ordered W0.5Mo0.5S2, two-dimensional crystal by DFT (PBE) -> electron affinity 4.12 eV
rutile (titanium dioxide), (1 1 0) surface, 12.9 Å film by r2SCAN+rVV10 -> electron affinity 5.25 eV [experiment: TiO2 (rutile, P42/mnm): electron affinity 4 eV]
CrSiTe3 (R-3), sheet, 2 layers by PBE+D3(BJ) -> electron affinity 4.49 eV
indium monoselenide (R3m), two-dimensional crystal, 3 layers by r2SCAN+D4 -> electron affinity 4.52 eV [experiment: InSe (layered, R3m): electron affinity 4.45 eV (few layers)]
graphite (carbon) (P6_3/mmc), two-dimensional crystal, 4 layers by optB88-vdW -> electron affinity 4.60 eV [experiment: C (graphite, P63/mmc): electron affinity 4.6 eV (approximate value)]
ordered In0.25Al0.75N(11-20) (P3m1), 6.4 Å film by HSE06@PBE -> electron affinity 3.64 eV
zinc blende aluminum phosphide(1 1 0) (F-43m), 11.7 Å film by PBE+D3 -> electron affinity 4.44 eV
hexagonal rubidium arsenide(0001), 5.4 Å film by DFT (r2SCAN) -> electron affinity 1.60 eV
HSi3, two-dimensional crystal, with Cl for the outermost H by DFT (PBE) -> electron affinity 4.81 eV
4H-SnS2 (P63mc), sheet, 1 layer by r2SCAN+D3(BJ) -> electron affinity 5.18 eV [experiment: SnS2 (P-3m1): electron affinity 4.16 eV (single crystal, 300 K, slight surface contamination, possible band bending, XPS and IPES)]
rh-indium(III) oxide(0001), 7.3 Å film by DFT (r2SCAN) -> electron affinity 4.62 eV [experiment: In2O3 (Ia-3): electron affinity 4.5 eV]
InN5Sc3Y(0 1 0) (Imm2), 4.6 Å film by DFT (r2SCAN) -> electron affinity 2.32 eV
ordered Hf0.5Zr0.5O2(0 1 0) (P2_1/c), 9.7 Å film by DFT-LDA -> electron affinity 3.83 eV
cubic sodium sulphide(1 1 1), 15.1 Å film by DFT (r2SCAN) -> electron affinity 1.19 eV
ordered In0.5Ga0.5Sb, film with its surfaces parallel to the (11-20) planes, about 9 Å thick by DFT-LDA -> electron affinity 3.90 eV
ordered Sn0.5Ge0.5O2(0 1 0) (Cmmm), 9.8 Å film by RPBE -> electron affinity 5.97 eV
SnGeSe2 (Pmc21), sheet, 1 layer by rev-vdW-DF2 (remark: doubtful) -> electron affinity 3.85 eV
InGaAsSb (R3m), (11-20) surface, 8.8 Å film by DFT (PBEsol) -> electron affinity 3.87 eV
greenockite (cadmium sulphide), (10-10) surface, 14.3 Å film by HSE06@PBE -> electron affinity 4.29 eV [experiment: CdS (P63mc): electron affinity 4.5 eV (n-type)]
ordered Hf0.5Zr0.5Se0.5S1.5, two-dimensional crystal by HSE06@PBE -> electron affinity 4.85 eV
alpha-quartz SiO2 (P3121), (0001) surface, 5.4 Å film by HSE06@PBE -> electron affinity 4.21 eV [experiment: SiO2 (amorphous): electron affinity 0.9 eV (300 K, approximate)]
ordered Mg0.5Zn0.5O(10-10) (R-3m), 5.2 Å film by PBE0@PBE -> electron affinity 2.78 eV
Al4N3F3 (C2), (100) surface, 16.2 Å film by PBE+D3(BJ) -> electron affinity 3.08 eV
AgInS2 (Pna21), (010) surface, 16.3 Å film by DFT (PBEsol) -> electron affinity 4.87 eV
CdSnO3 (C2/m), (100) surface, 17.4 Å film by DFT (PBE) -> electron affinity 6.08 eV
orthorhombic perovskite strontium stannate(0 0 1) (Pnma), 11.6 Å film by DFT (PBE) -> electron affinity 4.62 eV
I-Cu2WS4 (I-42m), sheet, 3 layers by DFT-LDA -> electron affinity 4.35 eV
lithium arsenide(11-20) (P6/mmm), 9.0 Å film by HSE06@PBE -> electron affinity 2.78 eV
SnGeSi4 (Cm), (010) surface, 8.0 Å film, hydrogen-capped by DFT (PBEsol) -> electron affinity 3.55 eV
V2MoO8 (Cm), sheet, 2 layers by r2SCAN+rVV10 (remark: doubtful) -> electron affinity 7.80 eV
titanium orthosilicate(1 0 0) (Cmmm), 15.7 Å film by HSEsol -> electron affinity 6.34 eV
HfSSe (P2_1/m), two-dimensional crystal, 2 layers by DFT-LDA -> electron affinity 5.40 eV